DFT results

- RuIn$_3$ [P4$_2$/mnm, #136]: DFT-PBEsol calculated band gap 0.2 eV
- In$_5$N$_2$P$_3$ [Cm, #8], biaxial ε$_∥$ = -1%, (11$\bar{2}$0) plane: DFT-PBEsol calculated band gap 0.0 eV
- Sb$_2$WO$_6$ [Aea2, #41], biaxial ε$_∥$ = +4.5%, (010) plane: HSE06@PBE calculated band gap 3.2 eV [measured: Sb2WO6 (P-1): band gap = 2.42 eV (nanostructure, UV-vis absorption edge of a suspension)]
- InGa7Se8 [P3m1], +3.6% shear strain between [1-100] and [0001]: PBE+D3(BJ) calculated band gap 0.6 eV
- SnGeS$_4$ [P3m1, #156]: r²SCAN+D3(BJ) calculated band gap 0.9 eV
- Hf4Co7Ge6 [Im-3m], +1.5% shear strain between [110] and [001]: DFT-PBE calculated band gap 0.0 eV
- AuSn$_2$ [Fm$\bar{3}$m, #225]: revPBE calculated band gap 0.0 eV [measured: AuSn2 (Pbca): band gap = 0 eV (a metal, no gap)]
- HfZr$_3$O$_8$ [P$\bar{4}$m2, #115]: PBE0@PBE calculated band gap 6.9 eV
- Cs$_4$WSeO$_6$ [P3, #143]: HSE06@PBE calculated band gap 3.5 eV
- ZnSnO$_2$ [P4mm, #99]: DFT (LDA) calculated band gap 1.4 eV
- ScGe$_2$SbTe$_5$ [P3m1, #156], biaxial ε$_∥$ = -1.5%, (0001) plane: rev-vdW-DF2 calculated band gap 0.4 eV
- BaAl2HfO6 [P4/mmm]: DFT-PBEsol calculated band gap 2.0 eV
- Ta2VNbO10 [Amm2], at 20 GPa: PBE0 calculated band gap 4.0 eV
- Ti2MoS4Se2, sheet: DFT-HSE06 calculated band gap 0.3 eV
- In3GaS4 [P3m1], on the lattice of In3GaSe4: GW (G0W0 from PBE) calculated band gap 1.0 eV
- WMoS$_4$, isolated sheet: DFT-HSE06 calculated band gap 2.3 eV